Formula	Symmetry	System	experimental value	Method	Remark	Result
MnCoB2	#31	-	Co0.5Mn0.5B (alloy, Pnma): saturation moment per atom = 0.4245 μB (VSM)	GGA-PBE	-	net magnetization 0.49 μB/atom
LaScO3	P3m1	-	LaScO3 (Pnma): band gap = 6.0 eV (onset of optical conductivity)	r²SCAN+rVV10	-	calculated electronic band gap 3.98 eV
CdP2	#98	sheared by +3% between the [110] and [001] axes	unstrained CdP2 (P43212): band gap = 2.02 eV (single crystal, 293 K)	PBE0@PBE	-	calculated Eg (direct) 2.713 eV
Ta2VC3	#71	-	-	r²SCAN	-	mean density of states in a window of roughly ±0.2 eV centred on EF 0.413 states/eV per atom
AlCu	#166	-	AlCu (C2/m): volume = 14.03 Å³/atom (diffraction)	PW91	-	V/N 13.7 Å3/atom
BiSbS3	-	sheet, on the lattice of BiSbSe3	-	HSE06@PBE	-	calculated electronic band gap 1.13 eV
LaCBr	-	nanosheet	-	GGA-PBE	-	mean density of states in a window of roughly ±0.2 eV centred on EF 0.343 states/eV per atom
KCu2Se2	#139	-	KCu2Se2 (Fmmm): volume = 21.91 Å³/atom (diffraction)	GGA-PBEsol	-	V/N 20.7 Å3/atom
MnFeNi6	#123	-	-	GGA-PBE	-	mean density of states in a window of roughly ±0.2 eV centred on EF 0.735 states/eV per atom; DOS spin polarization near EF -28.47 %; maximum site-projected spin moment 3.093 Bohr magnetons
AgSn	Pm-3m	-	-	DFT-LDA	-	mean density of states in a window of roughly ±0.2 eV centred on EF 0.371 states/eV per atom
Fe3GaB	#221	magnetic moments reversed on every other (111) plane	-	GGA-PBEsol	-	mean density of states in a window of roughly ±0.4 eV centred on EF 1.005 states/eV per atom; maximum site-projected spin moment 1.445 Bohr magnetons; energy difference E − E(FM start) 59.64 meV per Fe atom
rock salt CdS	#225	-	CdS (F-43m): volume = 24.81 Å³/atom (diffraction)	DFT-LDA	-	V/N 19.0 Å3/atom
NbWMo2Se8	#25	-0.8% (010) biaxial strain	-	optB88-vdW	doubtful	mean density of states in a window of roughly ±0.4 eV centred on EF 0.269 states/eV per atom
MnSe2	#205	-	-	DFT-LDA	doubtful: it includes the strain energy of another functional's geometry	heat of formation -0.35 eV per atom
CoGeTe2	#12	-	-	DFT-LDA	-	D_calc 8.036 g/cm3; mean nearest-neighbour distance 2.638 Å; cell parameter a 6.572 Å; lattice constant b 3.784 Å; c 6.785 Å; ∠(a, c) of the conventional cell 108.7 degrees
OsGa3	#136	-	-	vdW-DF-cx	-	calculated electronic band gap 0.66 eV
Mn5SbO12	C2/m	-	-	PBE+D3(BJ)	-	net magnetization 0.78 μB/atom
HfSiC2	#186	-	-	GGA-PBE	-	calculated electronic band gap 1.05 eV
KYTi2O6	P4/mmm	-	-	WC	doubtful	reciprocal of the direction-averaged inverse hole effective mass 1.125 mₑ
rock salt YAs	#225	-	-	DFT-LDA	-	mean density of states in a window of roughly ±0.2 eV centred on EF 0.118 states/eV per atom
Mo2SbS2	#11	-3% (001) biaxial strain	unstrained Mo2SbS2 (P21/m): volume = 18.68 Å³/atom (diffraction)	GGA-PBEsol	-	V/N 17.8 Å3/atom
GaAlN2	#8	-1% (010) biaxial strain	-	GGA-PBE	-	cell parameter a 11.54 Å; lattice constant b 3.193 Å; c 5.435 Å; D_calc 4.691 g/cm3; mean nearest-neighbour distance 1.910 Å; shortest center-to-vertex distance in the Ga coordination polyhedron 1.948 Å
willemite-II Si3N4	-	-	Si3N4 (P63/m): volume = 10.39 Å³/atom (150 K, diffraction)	MS2	-	V/N 9.5 Å3/atom
IrPd3Si4	Pm	+3% uniaxial strain along [001]	-	MACE-MPA-0 (machine-learned potential)	-	V/N 14.8 Å3/atom